First-principles data

Crystal  Symmetry  Functional  Isotropic shear modulus [GPa]  E (polycrystalline average) [GPa]  Polycrystalline Poisson's ratio ν  c11 [GPa]  c12 [GPa]  c13 [GPa]  measured
perovskite potassium zinc trifluoride  No. 221  vdW-DF2  32.3  83.9  0.300  115  47.2  47.2  shear modulus = 39.2 GPa (cubic perovskite, 295 K, Hill average of measured single-crystal elastic constants, ultrasonic pulse), Poisson's ratio = 0.289 (cubic perovskite, 295 K, Hill average of measured single-crystal elastic constants, ultrasonic pulse), C11 = 134.5 GPa, C12 = 52.7 GPa
L12 Cu3Au  Pm-3m  vdW-DF3-opt2  47.8  130  0.357  189  132  132  C11 = 190.7 GPa (single crystal), C12 = 138.3 GPa (single crystal); Cu3Au (fcc, Fm-3m): Young's modulus = 114.74 GPa (polycrystal)
Ti3SiC2 (titanium carbosilicide)  No. 194  PBE+D3  153  365  0.195  388  93.5  112  shear modulus = 138 GPa (speed of sound), Young's modulus = 339 GPa (polycrystal), Poisson's ratio = 0.2
orthorhombic cobalt monophosphide  -  vdW-DF3-opt2  113  285  0.263  359  142  123  -
Be3Al2Si6O18 beryl  -  r2SCAN meta-GGA  79.0  208  0.314  313  132  124  shear modulus = 79.15 GPa (beryl, single crystal, 298 K, sample of density 2.698 g/cm3, Hill average from single-crystal elastic constants, ultrasonic pulse), Poisson's ratio = 0.309 (beryl, single crystal, 298 K, sample of density 2.698 g/cm3, Hill average from single-crystal elastic constants, ultrasonic pulse), C11 = 290 GPa (beryl), C12 = 123.8 GPa (beryl, single crystal, 298 K), C13 = 118.5 GPa (hexagonal, single crystal, 298 K)
BaMn2P2  I4/mmm  BLYP  30.0  74.5  0.244  112  13.1  26.6  -
O'3-sodium nickel dioxide  -  HSE06 hybrid DFT  83.6  206  0.231  212  72.1  54.1  -
CsMnBr3  P63/mmc  vdW-DF3-opt2  8.94  23.2  0.296  34.7  12.2  8.2  -
AlB2-type tantalum diboride  No. 191  BEEF-vdW  197  487  0.235  597  143  210  shear modulus = 228 GPa (powder), Young's modulus = 551 GPa (powder)
hcp Co  P63/mmc  BLYP  85.9  224  0.301  307  149  108  shear modulus = 79.3 GPa, Young's modulus = 209 GPa (298 K), Poisson's ratio = 0.32 (single crystal, Voigt-Reuss average of measured single-crystal constants), C11 = 307 GPa (hexagonal, single crystal, 298 K, adiabatic), C12 = 166.2 GPa (hcp, single crystal, 73 K), C13 = 103 GPa (hcp)
zinc-blende GaP  F-43m  HSE06+D3  59.1  147  0.242  149  67.5  67.5  shear modulus = 56.5 GPa, Young's modulus = 142 GPa, Poisson's ratio = 0.31 (single crystal), C11 = 140.5 GPa (298 K), C12 = 63 GPa (cubic, single crystal, 298 K)
magnesite (magnesium carbonate)  -  r2SCAN meta-GGA  71.7  179  0.246  268  76.4  60.8  shear modulus = 67.93 GPa (calcite type, 298 K, Hill average of single-crystal stiffnesses, ultrasonic pulse), Young's modulus = 169.7 GPa (magnesite), Poisson's ratio = 0.25, C11 = 259 GPa (ultrasonic), C12 = 75.6 GPa (magnesite), C13 = 61 GPa (Brillouin scattering)
Zr2SnC MAX phase  P63/mmc  DFT (PBE)  80.8  201  0.240  227  63.2  88.0  Young's modulus = 178 GPa
delafossite silver gallate  No. 166  BLYP  46.8  125  0.331  199  77.5  57.5  -
MnSiO3  P21/c  vdW-DF-cx  40.0  104  0.294  133  57.5  57.9  -
titanium tin carbide MAX phase  -  r2SCAN+rVV10  103  252  0.221  287  88.1  79.4  shear modulus = 83.9 GPa, Young's modulus = 207.4 GPa, Poisson's ratio = 0.24
Mn2Al3Si3O11(OH)3  P21/m  r2SCAN+D4  85.4  215  0.258  238  96.6  87.9  -
goslarite (ZnSO4·7H2O)  -  revTPSS  11.5  29.7  0.291  38.4  18.0  17.9  -
phenakite (beryllium orthosilicate)  -  r2SCANh  106  269  0.269  341  144  92.8  shear modulus = 98.9 GPa (phenacite, single crystal, 298 K, isotropic average), C11 = 341.9 GPa (phenacite, single crystal, 298 K), C12 = 148 GPa (phenacite, single crystal, 298 K), C13 = 136 GPa
LiF (lithium fluoride)  No. 225  DFT (PBE)  46.2  113  0.221  108  46.5  46.5  shear modulus = 49.1 GPa (298 K, ultrasonic pulse superposition), Young's modulus = 110 GPa, Poisson's ratio = 0.225, C11 = 111.2 GPa (300 K), C12 = 42 GPa (single crystal, 300 K)
Bi2MnTe4 (manganese bismuth telluride)  No. 166  r2SCAN meta-GGA  13.7  34.2  0.249  63.4  20.6  11.2  -
sphalerite zinc monoselenide  -  rVV10  25.6  66.8  0.303  77.8  46.0  46.0  shear modulus = 28.5 GPa (polycrystal), Young's modulus = 69.6 GPa, Poisson's ratio = 0.28 (polycrystal, CVD), C11 = 81 GPa (cubic ZnS structure), C12 = 48.81 GPa (cubic, single crystal, 298 K)
rock-salt magnesium monoxide  -  MS2  134  316  0.184  311  95.0  95.0  shear modulus = 129.4 GPa (periclase, 298 K, Voigt-Reuss-Hill average), Young's modulus = 303.4 GPa (ceramic), Poisson's ratio = 0.182 (rock salt, 298 K, Hill average of single-crystal elastic constants, ultrasonic pulse), C11 = 286 GPa (single crystal, 298 K, adiabatic), C12 = 96.5 GPa (rock salt, single crystal, 293 K)
manganese(II) aluminate spinel  No. 227  HSEsol  86.4  228  0.319  287  172  172  shear modulus = 88.7 GPa (single crystal, Brillouin scattering), C11 = 271.3 GPa (single crystal, Brillouin scattering), C12 = 164.8 GPa (single crystal, Brillouin scattering)